Calculated properties

crystal	space group	theory	elastic shear modulus [GPa]	elastic modulus (E) [GPa]	expt.
Na5GdMo4O16	I4_1/a, tetragonal	r²SCAN+U	23	61	-
Hf2TlC MAX phase	-	DFT-r2SCAN	93	228	-
BaGe2O5	Cmce, orthorhombic	r²SCAN+rVV10	67	171	-
LiBaScS3	Cmcm, orthorhombic	DFT-r2SCAN	37	92	-
Sc2GeTe4	C2/m, monoclinic	DFT-r2SCAN	27	65	-
Y2ReAl3	R-3m, rhombohedral	DFT-r2SCAN	68	169	-
Ba2LaNbO6	C2/m, monoclinic	DFT-r2SCAN	44	119	-
Bi5CuS8	C2	r²SCAN+rVV10	25	64	-
stannite Cu2FeSnTe4	-	DFT-r2SCAN	22	57	-
TmZr2Sn	Cmcm, orthorhombic	DFT-r2SCAN	48	120	-
CuCd2AlS4	I-4, tetragonal	DFT-r2SCAN	25	67	-
AgInSnS4	Imma, orthorhombic	r²SCAN+rVV10	23	64	-
Y4N3S	R-3m	DFT-r2SCAN	101	246	-
CaAg2Zn3	P6/mmm	DFT-r2SCAN	32	83	-
Zr8Sn4CN3	P-3m1, trigonal	DFT-PBEsol	79	201	-
La2BiTe	I41/amd	r²SCAN+rVV10	30	77	-
Ag2GaAlSe2S2	C2, monoclinic	DFT-r2SCAN	17	46	-
Ba3Hf2O7	I4/mmm, tetragonal	DFT-r2SCAN	75	189	-
CsSrP	P4/nmm	DFT-r2SCAN	9	24	-
Ba2ZnP2	Ibam, orthorhombic	r²SCAN+rVV10	23	59	-
CrTaO4	I4_1md, tetragonal	r²SCAN+U	115	296	CrTaO4 (alloy, P42/mnm): shear modulus 107 GPa, Young's modulus 268 GPa
Ti5NbC3	C2/m, monoclinic	DFT-PBEsol	115	292	-
CuRh2O4	I41/amd	DFT-r2SCAN	48	132	-
Ba3Zn4	Cmcm, orthorhombic	DFT-r2SCAN	7	18	-
MgHgSn2P4	I-4, tetragonal	r²SCAN+rVV10	30	79	-
Sn3Se4	R-3m, rhombohedral	DFT-r2SCAN	11	29	-
Cd3MnTe4	I-42m	DFT-r2SCAN	14	37	-
NbMoB	Cmcm, orthorhombic	DFT-r2SCAN	162	404	-
MoGaGe	Fdd2	DFT-r2SCAN	104	259	-
Mg3WO6	R-3	DFT-r2SCAN	73	188	-
AgBiTe2	R-3m, rhombohedral	DFT-r2SCAN	19	51	-
Cu2HgSnS4	I-42m, tetragonal	DFT-r2SCAN	25	66	-